Ba$_{3}$Mn$_{2}$O$_{5}$(OH)$_{2}$ in C2 by r2SCAN+rVV10 → maximum on-site magnetic moment 3.11 μB, saturation magnetisation μ_0M_s 0.00 T, magnetic energy difference ΔE = E$_{other}$ − E$_{FM}$ (lowest-energy other order) -33 meV per magnetic atom
MgMn$_{3}$O$_{4}$ in P$\bar{4}$m2 by DFT (PBE) → maximum on-site magnetic moment 3.67 μB, saturation magnetisation μ_0M_s 0.00 T, magnetic energy difference ΔE = E$_{other}$ − E$_{FM}$ (lowest-energy other order) -361 meV per magnetic atom
BaPbLaFeO$_{6}$ in P1 by r2SCAN+U → maximum on-site magnetic moment 3.95 μB, saturation magnetisation μ_0M_s 0.00 T, magnetic energy difference ΔE = E$_{other}$ − E$_{FM}$ (lowest-energy other order) -55 meV per magnetic atom
beta-cobalt sulphate by r2SCAN+U → maximum on-site magnetic moment 2.61 μB, saturation magnetisation μ_0M_s 0.00 T, magnetic energy difference ΔE = E$_{other}$ − E$_{FM}$ (lowest-energy other order) -6 meV per magnetic atom; vs observed: ordered moment = 3.22 μB (for Co, 4.2 K, neutron diffraction)
K4MgCr2F11 in C2/c by HSE06 hybrid DFT → maximum on-site magnetic moment 3.12 μB, saturation magnetisation μ_0M_s 0.00 T, magnetic energy difference ΔE = E$_{other}$ − E$_{FM}$ (lowest-energy other order) -4 meV per magnetic atom
B2 HfCo in Pm-3m by r2SCAN meta-GGA → maximum on-site magnetic moment 1.44 μB, magnitude of the spin polarization at the Fermi level 63 %
RbFeBr$_{3}$ in Ibam by r2SCAN meta-GGA → maximum on-site magnetic moment 3.47 μB, saturation magnetisation μ_0M_s 0.00 T, magnetic energy difference ΔE = E$_{other}$ − E$_{FM}$ (lowest-energy other order) -95.2 meV per magnetic atom; vs observed: RbFeBr3 (P63cm): ordered moment = 2.2 μB (powder, for Fe, 1.7 K, triangular model, all Fe moments equal; collinear model fits equally well, neutron diffraction)
Mn$_{5}$Cl$_{8}$ in R$\bar{3}$m by r2SCAN+U+rVV10 → maximum on-site magnetic moment 4.48 μB, saturation magnetisation μ_0M_s 0.00 T, magnitude of the spin polarization at the Fermi level 0.0 %, magnetic energy difference ΔE = E$_{other}$ − E$_{FM}$ (lowest-energy other order) -27 meV per magnetic atom
CeRhPt in Imma by r2SCAN meta-GGA → maximum on-site magnetic moment 0.94 μB, saturation magnetisation μ_0M_s 0.21 T, magnitude of the spin polarization at the Fermi level 49 %, magnetic energy difference ΔE = E$_{other}$ − E$_{FM}$ (lowest-energy other order) 8 meV per magnetic atom
K$_{3}$BiCo$_{2}$W$_{2}$O$_{12}$ in P4$_{2}$/nnm by r2SCAN+U → maximum on-site magnetic moment 2.97 μB, saturation magnetisation μ_0M_s 0.00 T
Fe$_{2}$SeI$_{4}$ in C2 by DFT (PBE) → maximum on-site magnetic moment 3.14 μB, saturation magnetisation μ_0M_s 0.00 T, magnetic energy difference ΔE = E$_{other}$ − E$_{FM}$ (lowest-energy other order) -423 meV per magnetic atom
CaFeSn in P4/nmm by r2SCAN meta-GGA → maximum on-site magnetic moment 3.02 μB, saturation magnetisation μ_0M_s 0.00 T, magnitude of the spin polarization at the Fermi level 0.0 %, magnetic energy difference ΔE = E$_{other}$ − E$_{FM}$ (lowest-energy other order) -194 meV per magnetic atom
iron uranate in Pna2$_{1}$ by r2SCAN+U (remark: the magnetic order is undecided) → maximum on-site magnetic moment 3.43 μB, saturation magnetisation μ_0M_s 0.00 T, magnetic energy difference ΔE = E$_{other}$ − E$_{FM}$ (lowest-energy other order) -1 meV per magnetic atom
BaCoO$_{2}$ in I$\bar{4}$2d by r2SCAN+U → maximum on-site magnetic moment 2.45 μB, saturation magnetisation μ_0M_s 0.00 T, magnetic energy difference ΔE = E$_{other}$ − E$_{FM}$ (lowest-energy other order) -20.8 meV per magnetic atom
MnRh$_{3}$S$_{6}$ in P2$_{1}$ by r2SCAN+rVV10 (remark: the magnetic order is undecided) → maximum on-site magnetic moment 3.62 μB, saturation magnetisation μ_0M_s 0.00 T, magnitude of the spin polarization at the Fermi level 0.0 %, magnetic energy difference ΔE = E$_{other}$ − E$_{FM}$ (lowest-energy other order) -1 meV per magnetic atom
VP$_{2}$O$_{7}$ in Fdd2 by r2SCAN meta-GGA → maximum on-site magnetic moment 0.70 μB, saturation magnetisation μ_0M_s 0.00 T, magnetic energy difference ΔE = E$_{other}$ − E$_{FM}$ (lowest-energy other order) -1 meV per magnetic atom